Within GFN1-xTB (tight binding), 3C-SiC is found to have an average volume per atom of 11.3 Å3/atom. Measurements on SiC (F-43m) find a volume of 10.35 Å³/atom (diffraction).